Simulation summary

* tetragonal WSi2 (space group I4/mmm), -1.5% biaxial strain in the (100) plane: DFT-PBE cell volume per atom 13.4 Å3/atom; vs lab value: unstrained WSi2 (I4/mmm): volume 13.48 Å³/atom (diffraction)
* rock-salt niobium nitride, P = 4.5 GPa: PET-OMAD-S (machine-learned potential) cell volume per atom 10.4 Å3/atom; vs lab value: NbN (Fm-3m) at ambient pressure: volume 10.50 Å³/atom (diffraction)
* Na2Mg2CO (space group R3m): DFT-PBE cell volume per atom 16.0 Å3/atom
* α-quartz silica (space group P3_121), biaxial ε∥ = +0.75%, (0001) plane: PET-OMAD-S (machine-learned potential) cell volume per atom 13.1 Å3/atom; vs lab value: unstrained SiO2 (P3121): volume 12.58 Å³/atom (diffraction)
* LaAlO3 (space group R3m): DFT-PBEsol cell volume per atom 13.4 Å3/atom; vs lab value: LaAlO3 (Pm-3m): volume 11.08 Å³/atom (diffraction)
* AgInOS (space group P3m1), P = 4 GPa: DFT-PBEsol cell volume per atom 18.3 Å3/atom
* HfWO5 (space group I4mm): DFT-PBE cell volume per atom 19.6 Å3/atom
* NbTi5O12 (space group C2/m), -1.6% biaxial strain in the (001) plane: DFT-PBEsol cell volume per atom 10.4 Å3/atom
* lithium thiogallate (LiGaS2) (space group P-3m1), biaxial ε∥ = -1.5%, (0001) plane: DFT-PBE cell volume per atom 16.4 Å3/atom; vs lab value: unstrained LiGaS2 (Pna21): volume 20.01 Å³/atom (diffraction)
* HfZr2TiO8 (space group I-42m), +1.5% uniaxial strain along [110]: DFT-r2SCAN cell volume per atom 11.0 Å3/atom
* Mo2S3Te (space group P-6m2), P3m1 ordering, 12% unlike pairs: DFT (LDA) cell volume per atom 18.7 Å3/atom
* SrHgPBr (space group Pmm2): PBE+D3(BJ) cell volume per atom 29.2 Å3/atom